Calculated properties

According to rigid-ion Morse (force field), cubic SrTiO3 (space group Pm-3m) (-2.4% biaxial strain in the (110) plane) has a mean atomic volume of 12 Å³/atom. When unstrained SrTiO3 (Pm-3m) is measured, the volume is 11.85 Å³/atom (diffraction).